{"compound": "Na3Cu5O4", "space_group": "Cm", "system": "biaxially strained by -2.4% in the (001) plane, cell otherwise fixed", "method": "DFT-PBEsol", "E_strain [meV per atom]": 9.702}
{"compound": "NaLiTaNbO6", "space_group": "R3", "method": "DFT-PBEsol", "ΔEf [eV atom⁻¹]": -2.7}
{"compound": "Hf2ZrCN2", "space_group": "P-3m1", "system": "+2% uniaxial strain parallel to [0001]", "method": "DFT-PBEsol", "average Poisson strain [%]": -0.501}
{"compound": "TiSiO4", "space_group": "Cmmm", "system": "+2% uniaxial strain along [001], other dimensions held", "method": "GW (G0W0@PBE)", "calculated energy gap [eV]": 2.7}
{"compound": "LaScTiBiO6", "space_group": "Pm", "system": "under 6 GPa", "method": "RPBE", "average volume per atom [Å³ per atom]": 14}
{"compound": "Sc5In2N7", "space_group": "I4/mmm", "system": "under 9 GPa", "method": "DFT-PBEsol", "lattice parameter along the a axis [Å]": 3.153, "unit-cell edge length c [Å]": 31.43, "theoretical density [g/cm^3]": 5.874, "nearest-neighbor distance averaged over all atoms [Å]": 2.203, "shortest In–neighbor distance in the first coordination shell [Å]": 2.229, "distance from indium to the furthest atom in its first coordination sphere [Å]": 2.307}
{"compound": "BiSb", "space_group": "R3m", "system": "+4.5% uniaxial strain parallel to [0001]", "method": "DFT (LDA)", "lattice parameter along the a axis [Å]": 4.349, "unit-cell edge length c [Å]": 11.74, "theoretical density [g/cm^3]": 8.569, "nearest-neighbor distance averaged over all atoms [Å]": 2.969, "shortest Bi–neighbor distance in the first coordination shell [Å]": 2.969, "distance from bismuth to the furthest atom in its first coordination sphere [Å]": 3.424, "experiment": "unstrained BiSb (R-3m): density = 8.392 g/cm³ (284.15 K, specific gravity of Bi-Sb alloy)"}
{"compound": "BaSrFeBiO6", "space_group": "F-43m", "system": "+3.6% (001) biaxial strain", "method": "MACE-MPA-0 (machine-learned potential)", "remark": "not the ground state", "E_strain [meV per atom]": 23.19, "⟨σ∥⟩ (tension positive) [GPa]": 6.797}
{"compound": "marcasite FeS2", "space_group": "Pnnm", "system": "-2% biaxial strain in the (001) plane", "method": "DFT-PBE", "remark": "doubtful", "harmonic average of the effective mass of holes over crystal directions [m_e]": 0.868}
{"compound": "AuSbS2", "space_group": "R-3m", "method": "PET-OMAD-S (machine-learned potential)", "bulk modulus B [GPa]": 90}
{"compound": "zinc-blende NbN", "method": "DFT-PBE", "polycrystalline longitudinal sound velocity [km/s]": 6.361, "transverse sound velocity vt of the polycrystalline aggregate [km/s]": 2.086, "Debye temperature (elastic) [K]": 296.7, "experiment": "NbN (hexagonal epsilon-NbN, P63/mmc): longitudinal speed of sound = 8.77 km/s (ceramic, 300 K, ultrasonic interferometry), transverse speed of sound = 4.91 km/s (ceramic, 300 K, ultrasonic interferometry), Debye temperature = 738 K (ceramic, 300 K, from elastic constants, ultrasonic interferometry)"}
{"compound": "W3VS5Se3", "space_group": "P3m1", "method": "rev-vdW-DF2", "lattice parameter along the a axis [Å]": 3.217, "unit-cell edge length c [Å]": 25.11, "theoretical density [g/cm^3]": 7.378, "nearest-neighbor distance averaged over all atoms [Å]": 2.443}
{"compound": "Zr5CuPb3", "space_group": "P63/mcm", "system": "-0.5% (10-10) biaxial strain", "method": "DFT-PBE", "calculated energy gap [eV]": 0.0}
{"compound": "InTaO2S2", "space_group": "Cmmm", "method": "AM05", "remark": "doubtful: it includes the strain energy of another functional's geometry", "ΔEf [eV atom⁻¹]": -1.3}
{"compound": "rock-salt LiBr", "space_group": "Fm-3m", "method": "GLLB-SC", "harmonic average of the effective mass of holes over crystal directions [m_e]": 0.965}
{"compound": "WZ InP", "system": "-1% uniaxial strain parallel to [0001]", "method": "PET-MAD-S 1.6 (machine-learned potential)", "E_strain [meV per atom]": 0.898, "σ_uniaxial (tensile > 0) [GPa]": -1.117}